Simulation summary

crystal; symmetry; case; theory; remark; result; experiment
La2MnNiO6; Fm-3m; -; r2SCAN+rVV10; -; largest atomic spin magnetic moment 2.998 Bohr magnetons; La2MnNiO6 (double perovskite): ordered moment 3 μB (ceramic, for Mn, neutron diffraction)
HfTiS4; P-3m1; +2% (0001) biaxial strain; GW (G0W0@PBE); -; calculated min. direct gap 1.464 eV; -
C; Ia-3; -; PBEsol; -; calculated band gap 2.28 eV; C (phase not stated): band gap 5.2 eV
strontium stannate; Imma; +2.4% strain along [100], no Poisson relaxation; PBE; -; σ_uniaxial (tensile > 0) 5.452 GPa; -
Zn2PBr; P3m1; -; LDA; -; compression modulus 47 GPa; -
Al5P3As2; I-4m2; -; GFN1-xTB (tight binding); -; V/N 21.5 Å³/atom; -
Li2SnMoO6; R-3; -4.5% (0001) biaxial strain; PET-OMAD-S (machine-learned potential); -; "energy relative to the unstrained structure 29.64 meV/atom; half-trace of the in-plane stress tensor (compression negative) -10.84 GPa"; -
cubic potassium borohydride; F-43m; +1% axial strain in the [110] direction; GW (G0W0@PBE); -; calculated band gap 9.47 eV; -
TiReS3Se; P3m1; lattice fixed to that of WReS3Se; PBE+D3(BJ); -; "mean NN distance 2.410 Å; mean bond length between the Ti site and its 6 nearest neighbours 2.456 Å"; -
CoPtNi2Si4; Pm; +2% (001) biaxial strain; r2SCAN; -; "d_max from Si to its first coordination shell 2.650 Å; out-of-plane strain ε_⊥ for the (001) orientation -1.779 %"; -
GaAl2As3; Cmcm; under 2 GPa; PBE; -; calculated band gap 0.00 eV; -
cubic BaBiO3; Fm-3m; -; PBEsol; -; formation enthalpy -1.89 eV/atom; -
In2Ga3AlN6; Cm; -0.75% (100) biaxial strain; BLYP; -; electron effective mass 0.13 m₀; -
TiTaCSi; R3m; under 1.5 GPa; PBE; -; "lattice parameter a 3.070 Å; lattice parameter c 19.91 Å; crystallographic density D_x 8.245 g/cc; mean NN distance 2.286 Å; shortest Si–neighbor distance in the first coordination shell 2.755 Å; d_max from Si to its first coordination shell 3.070 Å"; -
SrSn2Si2; P-3m1; -; PET-OMat-S (machine-learned potential); without LO-TO splitting; maximum zone-center phonon frequency (no LO-TO splitting) 286 1/cm; -
10H-SiC; P3m1; +2.4% biaxial strain in the (0001) plane; PBEsol; -; "minimum optical phonon frequency ω_min at the Γ point (imaginary modes negative) 89.65 1/cm; mean high-frequency relative permittivity 7.313"; unstrained SiC (phase not stated): electronic permittivity 6.7 (table mostly at 300 K)
Ho8Nd4Co5Bi; Immm; -; PBE; 4f levels left out; calculated band gap on the k-point mesh, which may exceed the true gap (0 if below 0.1 eV) 0.00 eV; -
InAlTe2; R-3m; -2.4% axial strain in the [11-20] direction; PBEsol; -; "D(E) averaged from about 0.2 eV below to about 0.2 eV above E_F 0.230 states/eV per atom; average Fermi velocity 6.990 10⁵ m/s; energy relative to the unstrained structure 2.178 meV/atom; σ_uniaxial (tensile > 0) -1.098 GPa"; -
MoRuPt4Si6; Pm; shear strain of +1.12% between the [010] and [001] directions; PBEsol; -; "D(E) averaged from about 0.4 eV below to about 0.4 eV above E_F 0.287 states/eV per atom; energy relative to the unstrained structure 0.712 meV/atom; shear component of the stress tensor 1.418 GPa"; -
β-silicon nitride; P6_3/m; +1% (10-10) biaxial strain; mBJ; -; calculated band gap 5.56 eV; unstrained Si3N4 (amorphous): band gap 5.0 eV (298 K)
Ba2TaSnO6; P4/mmm; +3.6% (001) biaxial strain; PBEsol; -; "D(E) averaged from about 0.2 eV below to about 0.2 eV above E_F 0.102 states/eV per atom; half-trace of the in-plane stress tensor (compression negative) 10.12 GPa"; -
NaSnHBr2; P4/mmm; -; PET-MAD-S 1.6 (machine-learned potential); -; V/N 27.2 Å³/atom; -
ScAl3N4; Pm-3m; -; PBE; -; formation enthalpy -1.44 eV/atom; -
A-type Lu2O3; P-3m1; -; PET-MAD-S 1.6 (machine-learned potential); -; V/N 12.6 Å³/atom; Lu2O3 (I213): volume 14.02 Å³/atom (diffraction)